{"compound": "SmTaO₄", "space_group": "#13", "method": "r2SCAN", "average volume per atom [Å^3/atom]": 12.9}
{"compound": "HfBO", "space_group": "P-3m1", "method": "r²SCAN+rVV10", "average volume per atom [Å^3/atom]": 11.8}
{"compound": "AgSbS₂", "space_group": "#227", "method": "HSE06", "average volume per atom [Å^3/atom]": 21.5, "measured": "AgSbS2 (C2/c): volume = 23.17 Å³/atom (diffraction)"}
{"compound": "NaH₂S₂O₇F", "space_group": "#2", "method": "r²SCAN+rVV10", "average volume per atom [Å^3/atom]": 12.9}
{"compound": "Zr₂Cr₃B₁₄", "space_group": "#187", "method": "r2SCAN", "average volume per atom [Å^3/atom]": 8.4}
{"compound": "YCuS2", "space_group": "Pnma", "method": "r²SCAN+D4", "average volume per atom [Å^3/atom]": 20.5, "measured": "volume = 21.06 Å³/atom (diffraction)"}
{"compound": "Bi₂MnFeO₆", "space_group": "#8", "method": "r²SCAN+U+rVV10", "average volume per atom [Å^3/atom]": 13.0}
{"compound": "MnPdAs", "space_group": "#62", "method": "r2SCAN", "average volume per atom [Å^3/atom]": 16.0}